DFT results

[r²SCAN+rVV10] monoclinic C2H8N6NiS2 (space group #14), external pressure of 1 GPa: longest distance from S to its first shell of neighbours = 1.761 Å, change in volume = -4.260 %
[PBEsol+U+SOC] tetragonal La3Mg4Sc (space group #123): density of states within about 0.2 eV of the Fermi level = 1.034 states/eV per atom
[B1WC] trigonal ScGe2BiTe5 (space group #156), -3% (0001) biaxial strain, out-of-plane dimension fixed: calculated band gap = 0.87 eV
[DFT-PBEsol] hexagonal YScCS (space group #186): lowest optical phonon at the zone centre (negative if imaginary) = 83.12 cm⁻¹
[DFT-PBEsol] orthorhombic CaMn2O3 (space group #65): bulk modulus = 113 GPa
[PET-MAD-S 1.6 (machine-learned potential)] Ge5S2Se3 (space group I4/mmm): energy of formation = -0.14 eV/atom
[rVV10] monoclinic Hf2NbSnS8 (space group #10): volume = 22.4 Å³/atom
[r²SCAN+rVV10] La2NiVO6 (space group R-3), at 1.5 GPa (remark: doubtful: the run may have ended in a false, metastable or unconverged electronic or spin state): density of states within about 0.2 eV of the Fermi level = 0.467 states/eV per atom, spin polarisation near the Fermi level = -100 %
[PET-MAD-S 1.6 (machine-learned potential)] rhombohedral Zr5N4 (space group #166): energy of formation = -1.74 eV/atom
[DFT-r2SCAN] RbLiTeBr4Cl2 (space group C2): volume = 34.4 Å³/atom
[rVV10] trigonal NbSn3SSe7 (space group #156): bulk modulus = 36 GPa
[rVV10] trigonal TiNb3S4Se4 (space group #156): energy of formation = -1.02 eV/atom
[mBJ] monoclinic Al2Ti2O7 (space group #12): calculated smallest direct gap = 4.157 eV
[mBEEF] orthorhombic NiGe3S4 (space group #47): density of states within about 0.2 eV of the Fermi level = 0.247 states/eV per atom, spin polarisation near the Fermi level = -36.03 %, largest spin moment on one atom = 1.285 μB
[DFT-HSE06] cubic VGaF3 (space group #221), ε_biax = +1% in the (001) plane: volume = 14.5 Å³/atom
[DFT (LDA)] AgMnI4 (space group C2) (remark: not the ground state): density of states within about 0.4 eV of the Fermi level = 0.636 states/eV per atom, largest spin moment on one atom = 3.925 μB
[PET-OMAD-S (machine-learned potential)] monoclinic Cs2H2Te (space group #15), ε_biax = +1% in the (010) plane: volume = 33.4 Å³/atom
[PBEsol+SOC] trigonal VW3Se5Te3 (space group #156): net moment = 0.07 μB/atom
[DFT-PBEsol] cubic Li3Dy (space group #225) (remark: doubtful: the run may have ended in a false, metastable or unconverged electronic or spin state): density of states within about 0.2 eV of the Fermi level = 5.548 states/eV per atom, mean Fermi velocity = 0.701 10⁵ m/s, spin polarisation near the Fermi level = -80.19 %
[DFT-PBEsol] orthorhombic Fe4Ni3Mn (space group #47) (remark: doubtful): lowest optical phonon at the zone centre (negative if imaginary) = 164.4 cm⁻¹
[SevenNet-l3i5 (machine-learned potential)] trigonal Mn2Ni5Co (space group #156): volume = 10.6 Å³/atom
[DFT-r2SCAN] Si4GeSn3 (space group P3m1), +1.6% biaxial strain in the (0001) plane, other dimensions held: density of states within about 0.2 eV of the Fermi level = 0.025 states/eV per atom, energy relative to the unstrained cell = 6.463 meV/atom, mean in-plane stress, positive in tension = 2.503 GPa
[TPSS] rhombohedral Sr2OsRhO6 (space group #148): density of states within about 0.2 eV of the Fermi level = 0.157 states/eV per atom, spin polarisation near the Fermi level = 36.46 %, largest spin moment on one atom = 1.786 μB
[CHGNet 0.3.0 (machine-learned potential)] rhombohedral Sc2O3 (space group #148): volume = 12.6 Å³/atom; vs lab value: Sc2O3 (Ia-3): volume = 11.80 Å³/atom (diffraction)